Lattice constant a: theory against experiment

Ni2TlS2 (I4/mmm)
- calculated, GGA-PBE: 3.807 Å
- calculated, r²SCAN: 3.769 Å
- calculated, GGA-PBEsol: 3.717 Å
- experiment: 3.792 Å (X-ray diffraction)
- experiment: 3.79 Å (ThCr2Si2-type tetragonal, 300 K, powder XRD)

Cs2NaCoF6 (R-3m)
- calculated, GGA-PBEsol: 6.215 Å
- calculated, r²SCAN: 6.257 Å
- experiment: 6.24 Å (12L elpasolite, Cs2NaCrF6 type)
- experiment: 6.23 Å (powder, X-ray diffraction)

spinel CdCr2O4 (Fd-3m)
- calculated, r²SCAN: 8.61 Å
- calculated, GGA-PBE: 8.673 Å
- calculated, GGA-PBEsol: 8.573 Å
- experiment: 8.584 Å (spinel)
- experiment: 8.6 Å (H1_1 (spinel type), diffraction)

MoF3 (Pm-3m)
- calculated, r²SCAN: 4.108 Å
- experiment: 3.898 Å (diffraction)

Tl2S (P-3m1)
- calculated, r²SCAN: 4.18 Å
- experiment: 4.05 Å (diffraction)

Cu2Se (R-3m)
- calculated, GGA-PBEsol: 7.156 Å
- experiment: 4.123 Å (α, hexagonal axes, structure disputed)

NaLuS2 (R-3m)
- calculated, LDA: 3.807 Å
- calculated, HSE06: 3.9 Å
- calculated, PBE0: 3.898 Å
- experiment: 3.891 Å (X-ray diffraction)
- experiment: 3.891 Å (300 K, diffraction)

K3Mn2O8 (R-3m)
- calculated, r²SCAN: 5.715 Å
- experiment: 5.772 Å (hexagonal, Ba3(AsO4)2 type, X-ray diffraction)

NaCu4S4 (P-3m1)
- calculated, GGA-PBE: 3.834 Å
- calculated, r²SCAN: 3.795 Å
- calculated, GGA-PBEsol: 3.774 Å
- experiment: 3.83 Å

TlF (P4/nmm)
- calculated, r2SCAN+rVV10: 3.643 Å
- experiment: 3.783 Å (diffraction)

Li2MgSn (Fm-3m)
- calculated, GGA-PBE: 6.681 Å
- experiment: 6.764 Å

HgGa2Te4 (I-4)
- calculated, GGA-PBE: 6.262 Å
- experiment: 6.005 Å (tetragonal defect chalcopyrite type)